{"compound": "HfIrCoAl(110)", "space_group": "F4̄3m", "system": "t_film = 8.7 Å", "method": "DFT (LDA)", "computed bandgap energy [eV]": 0.00}
{"compound": "InCrS₃", "system": "2D slab", "method": "HSEsol", "VBM depth below vacuum [eV]": 6.91}
{"compound": "NaMnGe2O6", "space_group": "C2/c", "system": "N substituting for O (4-fold site), 4.17% N", "method": "r2SCAN+rVV10", "computed max. energy gap near EF [eV]": 0.720, "computed HOMO-LUMO energy gap ΔEHL [eV]": 0.720}
{"compound": "V₃P", "space_group": "I4̄", "system": "neutral interstitial H, 32-site supercell, all Δμ = 0 relative to the elemental phases", "method": "PET-OMat-S (machine-learned potential)", "defect formation energy [eV]": -0.10}
{"compound": "Y3CoTe", "space_group": "P21/m", "system": "(010) surface, 7.8 Å film", "method": "DFT (r2SCAN)", "E_vac − EF [eV]": 2.73}
{"compound": "Hf₂Au₃Cu", "space_group": "P4mm", "method": "DFT (PBEsol)", "mean atomic volume [Å3/atom]": 17.2}
{"compound": "D011 nickel trialuminide", "system": "Pt atom occupying a Ni lattice site, on 1 of 8 sublattice sites", "method": "hybrid DFT (HSE06)", "substitutional energy [eV]": -1.20}
{"compound": "PtAuGa2", "space_group": "Pmc21", "method": "r2SCAN+SOC", "near-Fermi-level density of states (DOS, window half-width ≈ 0.4 eV) [states/eV per atom]": 0.259}
{"compound": "Ni₂InSn", "space_group": "Pmm2", "method": "DFT (r2SCAN)", "near-Fermi-level density of states (DOS, window half-width ≈ 0.4 eV) [states/eV per atom]": 0.481}
{"compound": "FeCo₄Pt₅(110)", "space_group": "Pmmm", "system": "t_film = 8.6 Å", "method": "DFT (r2SCAN)", "E_vac − EF [eV]": 4.99}
{"compound": "1T-tin(IV) selenide", "system": "Cu atom occupying a Sn lattice site, on 1 of 9 sublattice sites", "method": "rVV10", "remark": "doubtful: it relaxed to a cell whose proportions differ from the given one's by over 8%", "net spin magnetisation per cell [μ_B]": 0.750, "maximum local spin moment [μ_B]": 0.132}
{"compound": "AuBi(001)", "space_group": "Fddd", "system": "t_film = 11.6 Å", "method": "hybrid DFT (HSE06)", "E_vac − EF [eV]": 4.55}
{"compound": "Cd₃Zn₂S₂Te₃", "space_group": "Cm", "system": "neutral interstitial H, supercell size: 30 atoms", "method": "DFT (r2SCAN)", "largest host-atom relaxation distance [angstrom]": 0.639}
{"compound": "AlB2-type chromium diboride", "space_group": "P6/mmm", "system": "P atom occupying a B lattice site, doped with 25% phosphorus", "method": "r2SCAN+SOC", "near-Fermi-level density of states (DOS, window half-width ≈ 0.4 eV) [states/eV per atom]": 0.365, "net spin magnetisation per cell [μ_B]": 3.9, "maximum local spin moment [μ_B]": 2.248, "maximum absolute site-resolved orbital moment m_orb [μ_B]": 0.003}
{"compound": "Ag₄Zn₄AlGa₃Te₁₂", "space_group": "P1", "method": "PET-OMat-S (machine-learned potential)", "aggregate shear-wave velocity VS [km/s]": 1.750, "elastic Debye temperature θD [K]": 185.6}
{"compound": "Rb2Mo3As3", "space_group": "P-6m2", "system": "neutral Mo-on-As antisite (site 1 of 2), 32-atom cell", "method": "hybrid DFT (HSE06)", "near-Fermi-level density of states (DOS, window half-width ≈ 0.4 eV) [states/eV per atom]": 0.290}
{"compound": "In2AsSb", "space_group": "Pmc21", "system": "(110) surface, 3.9 Å film", "method": "hybrid DFT (HSE06)", "computed bandgap energy [eV]": 1.90, "expt.": "InAs0.50Sb0.50 (alloy, zinc blende, F-43m): band gap 0.11 eV (film, 5 K, magneto-infrared transmission)"}
{"compound": "CaPtGa(112̄0)", "space_group": "P6̄m2", "system": "t_film = 8.6 Å", "method": "r2SCAN+SOC", "computed bandgap energy [eV]": 0.00}
{"compound": "ZnIn2GeN4", "space_group": "I-42m", "system": "(100) surface, 4.8 Å film", "method": "DFT (r2SCAN)", "γ_surf [J/m²]": 2.56}
{"compound": "ScAu2Si", "space_group": "Cmcm", "system": "(001) surface, 13.9 Å film", "method": "DFT (PBEsol)", "computed bandgap energy [eV]": 0.00}
{"compound": "Tl₂SnTe₅", "space_group": "Fmmm", "system": "Bi atom occupying a Te lattice site (4-fold site), on 1 of 20 sublattice sites", "method": "DFT (LDA)", "remark": "doubtful: it includes the strain energy of another functional's geometry", "substitutional energy [eV]": 0.04}
{"compound": "AgVF₆", "space_group": "R3̄", "system": "neutral missing Ag atom, supercell size: 32 atoms", "method": "WC", "computed max. energy gap near EF [eV]": 1.196, "computed HOMO-LUMO energy gap ΔEHL [eV]": 0.000}
{"compound": "ZrRhPdAl(100)", "space_group": "I4̄m2", "system": "t_film = 8.3 Å", "method": "optB86b-vdW", "near-Fermi-level density of states (DOS, window half-width ≈ 0.2 eV) [states/eV per atom]": 0.633}
{"compound": "Mg₂NiGa₈", "space_group": "Cmmm", "method": "HISS", "near-Fermi-level density of states (DOS, window half-width ≈ 0.4 eV) [states/eV per atom]": 0.289}
{"compound": "UReB₃", "space_group": "P6₃/mmc", "system": "Hf atom occupying a U lattice site, on 1 of 6 sublattice sites", "method": "DFT (LDA)", "substitutional energy [eV]": -0.15}
{"compound": "Mn2Fe", "space_group": "C2/m", "method": "MEAM (force field)", "bulk modulus B0 [GPa]": 146}
{"compound": "Ca3Ga4Al2", "space_group": "C2/m", "system": "neutral O interstitial, 27-atom cell", "method": "TM", "near-Fermi-level density of states (DOS, window half-width ≈ 0.4 eV) [states/eV per atom]": 0.314}
{"compound": "Sc₄Al₃N₇", "space_group": "C2/m", "system": "Ge atom occupying an Al lattice site (site 1 of 2), on 1 of 9 sublattice sites", "method": "DFT (r2SCAN)", "a-axis lattice constant [angstrom]": 13.51, "lattice parameter b [angstrom]": 3.030, "cell parameter along the c axis [angstrom]": 7.504, "mean distance between the dopant and its 6 nearest neighbours [angstrom]": 2.082, "change in cell volume per atom [%]": 0.198}
{"compound": "epsilon-vanadium oxyphosphate", "space_group": "Cc", "system": "Si atom occupying a P lattice site, on 1 of 4 sublattice sites", "method": "DFT (r2SCAN)", "a-axis lattice constant [angstrom]": 7.261, "lattice parameter b [angstrom]": 7.009, "cell parameter along the c axis [angstrom]": 7.288, "mean distance between the dopant and its 4 nearest neighbours [angstrom]": 1.620, "change in cell volume per atom [%]": 1.841}
{"compound": "Cd₅ZnS₃Se₃", "space_group": "Pm", "system": "neutral missing Cd atom (site 4 of 5), supercell size: 24 atoms", "method": "hybrid DFT (HSE06)", "remark": "doubtful: the run may have ended in a false, metastable or unconverged electronic or spin state", "computed max. energy gap near EF [eV]": 1.838, "computed HOMO-LUMO energy gap ΔEHL [eV]": 0.000}
{"compound": "MnAlSi", "space_group": "P4/nmm", "method": "DFT (r2SCAN)", "near-Fermi-level density of states (DOS, window half-width ≈ 0.4 eV) [states/eV per atom]": 0.317, "spin polarization near the Fermi level [%]": 18.10, "maximum local spin moment [μ_B]": 2.257}
{"compound": "InAlBP₃", "space_group": "Cm", "method": "DFT (r2SCAN)", "a-axis lattice constant [angstrom]": 12.44, "lattice parameter b [angstrom]": 3.680, "cell parameter along the c axis [angstrom]": 5.419, "mass density [g/cm³]": 3.651, "mean nearest-neighbour distance [angstrom]": 2.153, "mean interatomic distance between indium and its 4 nearest neighbouring atoms [angstrom]": 2.524}